KYF4, (11-20) film, about 8 Å thick (on the ordered crystal's own axes) by PBE → a 6.973 Å, cell parameter along the b axis 7.415 Å, average nearest-neighbor distance 2.263 Å, thickness between the outermost atoms 6.459 Å
LiNbO3-type MgSiO3(11-20), d_slab = 7.3 Å by r2SCAN+rVV10 → valence band maximum below the vacuum level 6.94 eV
CsCl-type TiZn, neutral zinc-on-titanium antisite defect, 32-atom host supercell, Zn-rich regime by PET-MAD-S 1.6+D3(BJ) (machine-learned potential) → E_f -0.06 eV
In3As2Sb (P3m1), (11-20) surface, 6.6 Å film by PET-OMAD-S (machine-learned potential) → surface energy σ 0.48 J/m^2
TiTaSi4(110) (F222, No. 22), d_slab = 4.1 Å by r2SCAN → surface energy σ 2.05 J/m^2
WGeSi(001) (Cmcm, No. 63), d_slab = 6.9 Å by LDA → electronic density of states near the Fermi level (within about 0.2 eV) 0.661 states/eV per atom
In2AlGaO6 (Cm, No. 8), neutral oxygen-site vacancy (site 4 of 6), 30-atom supercell, referenced to the pure elements by PBEsol → E_f 4.43 eV
Mg3Zn2O5 (R-3m, No. 166), neutral magnesium-on-zinc antisite defect, 40-atom supercell, referenced to the pure elements by LDA (remark: doubtful: it includes the strain energy of another functional's geometry) → E_f -3.04 eV
NaTh3(111) (Pm-3m, No. 221), d_slab = 14.3 Å by r2SCAN+SOC (remark: doubtful) → electronic density of states near the Fermi level (within about 0.2 eV) 1.333 states/eV per atom
α-LaC2 by PBEsol → cell volume per atom 16.5 Å^3/atom; vs experiment: volume 16.95 Å³/atom (diffraction)
Cu2HfP2(0001) (P-3m1, No. 164), d_slab = 18.3 Å by r2SCAN → electronic density of states near the Fermi level (within about 0.2 eV) 0.124 states/eV per atom
Cu3SbSe4 (I-42m, No. 121), iodine incorporated on the selenium sublattice, site fraction 1/16 by PBE → a 5.747 Å, c-axis length 11.57 Å, average bond length at the dopant site (4 nearest neighbors) 2.810 Å, change in average atomic volume 1.970 %
In5AlP6 (P-4m2), neutral In vacancy (site 3 of 3), 24-atom cell by HSE06 (remark: doubtful) → net spin magnetisation per cell 0.250 μ_B, maximum atom-resolved spin moment 0.029 μ_B
Si2COS(010) (Cc, No. 9), d_slab = 12.3 Å by PBEsol → average nearest-neighbor distance 1.772 Å, slab thickness d between the centres of the outermost atoms 11.44 Å, shortest interatomic distance d_min 1.616 Å
coloradoite (HgTe), (110) slab, d_slab = 9.2 Å by MS2 → valence band maximum below the vacuum level 5.01 eV; vs experiment: HgTe (F-43m): ionisation energy 5.5 eV (photoelectric threshold)
GaAl2As2Sb (P3m1, No. 156) by LDA → computed E_gap 0.00 eV
Ce2O2Te(101) (I4/mmm, No. 139), d_slab = 3.9 Å by PBE+D3(BJ) → surface energy σ 1.00 J/m^2
Sr2ZrPbO6 (P4/mbm, No. 127) by HSE06@PBE → computed E_gap 2.11 eV
thortveitite-type Y2Si2O7 by TPSS → E_form -3.33 eV per atom
stishovite (SiO2) (P4_2/mnm, No. 136), silver incorporated on the silicon sublattice, site fraction 1/8 by PET-OMat-S (machine-learned potential) → substitutional energy 10.36 eV
CsTl3Sn2Cl12 (P-4m2, No. 115) by r2SCAN → Tl2SnCl6–Cs2SnCl6 mixing energy (Fm-3m endmembers as reference) 3.225 meV atom⁻¹
Cd2Zn2S3Te(11-20) (P3m1, No. 156), d_slab = 8.1 Å by PBEsol+D3 → valence band maximum below the vacuum level 5.47 eV
rock-salt PbSe (Fm-3m), (001) surface, 18.3 Å film by RPBE → computed E_gap 0.82 eV; vs experiment: bulk PbSe (halite, Fm-3m): band gap 0.26 eV (298 K)
SnGe3(11-20) (P3m1, No. 156), slab thickness 6.3 Å, H-passivated by PBE → γ (relative to bulk and molecular H2) 0.317 J/m^2